According to DFT (r2SCAN), a (010)-oriented surface of Hf6In5Sb (Cmmm) (slab thickness = 6.6 Å) has a nearest-neighbor distance averaged over all atoms of 3.056 Å, a slab thickness between the outermost nuclei of 5.197 Å and a shortest nearest-neighbor distance of 3.003 Å.

According to DD-RSH-CAM, P substituting for Se in La2Se3 (R-3c) (16.7% P) has a computed energy gap between occupied and unoccupied states of 1.409 eV, a total magnetization of the cell of 1 Bohr magnetons and a maximum site-projected spin moment of 0.332 Bohr magnetons.

According to hybrid DFT (HSE06), a sheet of InSbSSe2 (remark: doubtful) has a valence band maximum below the vacuum level of 5.70 eV.

According to DFT (LDA), a (001)-oriented surface of BrHIn (C2/m) (slab thickness = 13.4 Å) (remark: doubtful: it includes the strain energy of another functional's geometry) has a surface formation energy of 0.15 J/m2.

At the rev-vdW-DF2 level, a (101)-oriented surface of Al3Fe4 (I4/mmm) (slab thickness = 8.7 Å) shows a WF of 4.27 eV.

At the hybrid DFT (HSE06) level, a substitutional Hg impurity at the Cu site (Hg_Cu) (site 1 of 2) in Cu3PSe4 (Pmn21) (x_Hg = 8.33%) shows a computed largest energy gap near the Fermi level of 0.859 eV and a computed energy gap between occupied and unoccupied states of 0.000 eV. In experiments on undoped Cu3PSe4 (Pmn21), the band gap is 1.35 eV (optical band gap).

According to DFT (LDA), Zn substituting for Cd in Ag2CdSiS4 (Pmn21) (1 in 4) (remark: doubtful: it includes the strain energy of another functional's geometry) has a substitutional energy of -0.37 eV.

At the DFT (r2SCAN) level, the (001) surface of Pd2Ge3 (Pnma) (12.6 Å film) shows a surface formation energy of 1.13 J/m2.